First-principles data

NiSnO2Cl2, two-dimensional crystal, uniaxial strain of -0.75% parallel to the shortest primitive vector | PBE+U | magnetic moment per atom: 0.3 μ_B/atom
MgCdZn2S4 in P3m1, +1.5% uniaxial strain along [0001] | DFT-PBEsol | ⟨ε⊥⟩: -0.438 %
KTlF4 in I4/mcm, no. 140 | DFT-PBE | effective mass of electrons: 0.72 m_0
cubic AlN in F-43m, no. 216 | DFT (r2SCAN) (remark: without LO-TO splitting) | maximum zone-center phonon frequency (no LO-TO splitting): 663 cm^-1; vs measured: AlN (F-43m): highest zone-centre phonon 646 cm⁻¹ (film, infrared spectroscopic ellipsometry)
Ga5NSb4 in Imm2, no. 44 | DFT-PBE | volume per atom: 26 Å^3/atom
IrNiCu4Ga4 in P4mm, no. 99 | PW91 | volume per atom: 13 Å^3/atom
ordered Ge0.125Si0.875C in R3m, no. 160, +1.6% equibiaxial strain in (0001) | PET-OMat-S (machine-learned potential) | volume per atom: 11 Å^3/atom
La7Co4Ni12 in I-42m | DFT-PBE | lattice parameter along the a axis: 7.297 Å | cell parameter along the c axis: 14.53 Å
SrHfO3 in P4/mbm, no. 127, -1.5% equibiaxial strain in (110) | DFT-PBE | calculated direct gap Eg,dir: 3.806 eV; vs measured: SrHfO3 (Pnma): band gap 6.1 eV (film, spectroscopic ellipsometry)
SnZnO2 in P4mm, at 2 GPa | PBE+D3(BJ) | volume per atom: 15 Å^3/atom
Mg2Zn3O5 in R-3m, +2% uniaxial strain along [11-20] | PET-OMAD-S (machine-learned potential) | volume per atom: 10 Å^3/atom
MoReC2Te2 in P2/m, no. 10 | DFT (LDA) | ΔEf: 0.9 eV per atom
TiC3O8 in C2, no. 5 | DFT (r2SCAN) | volume per atom: 9 Å^3/atom
YGaSb2 in C2221, no. 20, lattice fixed to that of LaGaSb2 | DFT-PBEsol | mean distance to the closest neighbouring atom: 2.922 Å | mean distance d_avg of the 10 nearest atoms from the Y site: 3.311 Å
SiGe7 in P-43m, +2% biaxial strain in the (110) plane | Tersoff (force field) | frequency of the lowest Γ-point optical mode (negative values denote imaginary frequencies): 154.0 cm^-1
NaMg2BO3F2 in R32, no. 155, external pressure of 5 GPa | DFT (r2SCAN) | lattice parameter along the a axis: 4.773 Å | cell parameter along the c axis: 15.41 Å | crystallographic density Dx: 2.759 g/cm3 | mean distance to the closest neighbouring atom: 1.729 Å | mean distance d_avg of the 4 nearest atoms from the Mg site: 1.888 Å